Simulation summary

Ti$_5$Ru$_5$Sb in P3m1, no. 156, (0001)-oriented surface; r2SCAN+rVV10; surface energy γ 1.59 J/m²
CdInPS in P3m1; r2SCAN; G 25 GPa; Young's modulus 67 GPa
LaTa2O6 in P4/mmm; r2SCAN; magnetization M 0.00 Bohr magnetons per atom
CsNa$_2$Sn$_3$Sb$_3$ in P3m1, no. 156, temperature: 600, bands: hse06, carriers: electrons, doping: 19; r2SCAN's bands fitted to HSE06's (with spin-orbit coupling); input bandgap (HSE06+SOC) 0.23 eV
FeCo$_2$Be in P4/mmm, no. 123; r2SCAN; magnetization M 0.00 Bohr magnetons per atom
Re$_6$RuOs in P$\bar{3}$m1, no. 164; r2SCAN; ρ 20.23 g cm⁻³; energy relative to competing phases 0 meV per atom; D(E$_F$) 0.66 per eV per atom
Cu4GeO4 in I41/a; r2SCAN+U; mean atomic volume 13.9 Å3/atom
Ag$_3$Au$_3$Nb$_2$Te$_8$ in R3m, no. 160, temperature: 300; Boltzmann equation in r2SCAN+rVV10; lattice thermal conductivity (κ$_{xx}$ + κ$_{yy}$ + κ$_{zz}$)/3 at room temperature (r2SCAN, BTE) 1.97 W/mK; κ$_{lat}$ along the lowest-conductivity axis (T = 300 K, BTE, r²SCAN) 1.95 W/mK; anisotropy factor κ$_{lat}$(max)/κ$_{lat}$(min) at room temperature from the BTE with the r2SCAN meta-GGA 1.02; mean fractional phonon linewidth at room temperature from r²SCAN Boltzmann transport calculations 2.40 %; off-diagonal fraction κ$_{OD}$/κ$_L$ at room temperature (BTE, r2SCAN) 2.72 %
In8PbSn2 in I4/mmm; r2SCAN; heat of formation 0.04 eV/atom
Ca$_6$FeN$_5$ in C2, no. 5; Boltzmann equation in r2SCAN; off-diagonal share of κ$_{lat}$ at room temperature with the r2SCAN meta-GGA 23 %; mean phonon Γ/ω (r2SCAN, 300 K) 5.0 %
MgFe$_2$F$_6$ in Pnnm, no. 58, temperature: 300; Boltzmann equation in r2SCAN+U; mean relative phonon linewidth at room temperature (r2SCAN+U) 3.4 %; off-diagonal share of the phonon thermal conductivity at room temperature in an r2SCAN+U BTE calculation 13.99 %
Mg2PbN in R-3m, (0001) surface; r2SCAN; surface energy γ 0.67 J/m²
CaSn$_3$Te$_4$ in R3m, no. 160; r2SCAN, of the electrons alone, at long wavelengths; linear birefringence 0.090; refr. index 5.669
TiNb2B in Cmcm; r2SCAN; magnetization M 0.00 Bohr magnetons per atom
Ba$_5$SrTe$_2$O$_{12}$ in I4$_1$/a, no. 88; HSE06; theoretical band gap E$_g$ 5.22 eV
Pb2ScNbO6 in R3; HSE06; theoretical direct gap E$_g$^dir 4.09 eV; theoretical E$_{gap}$ with SO coupling 3.80 eV; ρ 7.89 g cm⁻³; vs observed: Pb2ScNbO6 (alloy, Pm-3m): band gap = 3.2 eV (optical absorption edge)
Si2TeS3 in P21; r2SCAN+rVV10; lattice contribution to the thermal conductivity at room temperature, maximized over direction (Boltzmann equation, r2SCAN functional) 3.45 W/mK
CsSr$_{10}$SnSb$_9$ in Iba2, no. 45; r2SCAN+rVV10; magnetization M 0.00 Bohr magnetons per atom
Ba$_2$BiF$_2$ in I4/mmm, no. 139; r2SCAN+rVV10; smallest eigenvalue of the plasma frequency tensor 0.04 eV; middle principal plasma frequency normalised by the highest 1; solar absorptance α$_s$ (flat surface) 52 %; light transmittance τ$_v$ of a layer of thickness 10 nm under daylight illumination 97 %; localised surface plasmon Q factor (−ε$_1$/ε$_2$) for 633 nm light 0.00; reflectance R at λ = 633 nm 57 %
Ni$_5$Al$_6$O$_{14}$ in P$\bar{1}$, no. 2; r2SCAN; mean atomic volume 9.2 Å3/atom
ZnMnGa$_4$S$_8$ in P$\bar{4}$, no. 81; HSE06; theoretical band gap E$_g$ 3.43 eV
GeSbTe in P3m1, no. 156; HSEsol; theoretical direct gap E$_g$^dir 0.55 eV; ρ 6.44 g cm⁻³; energy relative to competing phases 33 meV per atom
barium cerate in Pnma, no. 62; r2SCAN, at 300 K with vibrations; V(300 K) from r2SCAN with phonon contributions 17.33 Å3/atom; vs observed: volume = 16.92 Å³/atom (diffraction)
ScCuZnAsP in P3m1, no. 156; r2SCAN; theoretical band gap E$_g$ 0.00 eV
NiSc$_4$N$_3$ in P4mm, no. 99, spin-orbit: if heavy; r2SCAN; phonon contribution to the resistivity at room temperature along the best-conducting axis 13.09 μΩ·cm; resistivity anisotropy ρ$_{max}$/ρ$_{min}$ 39.89; ρ$_{ph}$(77 K) from Ziman's formula (r2SCAN, with any SOC correction) 2.17 μΩ·cm; phonon-limited TCR at room temperature (r2SCAN, including any SOC correction) 0.413 % per K; Drude relaxation time at room temperature (r2SCAN, with any spin-orbit correction) 27.0 fs; plasma energy ħω_p calculated with r2SCAN, including any SOC shift 3.06 eV
NiB in Cmcm; r2SCAN; magnetization M 0.00 Bohr magnetons per atom
Tl2La2GeSiO8 in P21; r2SCAN; bulk elastic modulus 100 GPa
Ca$_3$SiO$_4$Br$_2$ in P$\bar{1}$, no. 2; r2SCAN+rVV10; G 21 GPa; Young's modulus 55 GPa
Hf$_3$V in P6$_3$/mmc, no. 194; PBEsol; ρ 12.39 g cm⁻³; energy relative to competing phases 183 meV per atom; D(E$_F$) 0.92 per eV per atom
Ag2ZnSiTe4 in I-4, temperature: 300, bands: hse06, carriers: electrons, doping: 19; r2SCAN's bands fitted to HSE06's (with spin-orbit coupling); input bandgap (HSE06+SOC) 1.55 eV
Ba$_2$LaFeO$_6$ in Fm$\bar{3}$m, no. 225; r2SCAN+U; bulk elastic modulus 131 GPa
Ni$_2$TeS$_3$ in R$\bar{3}$m, no. 166; r2SCAN+rVV10, at 300 K with vibrations; V(300 K) from r2SCAN with phonon contributions 18.50 Å3/atom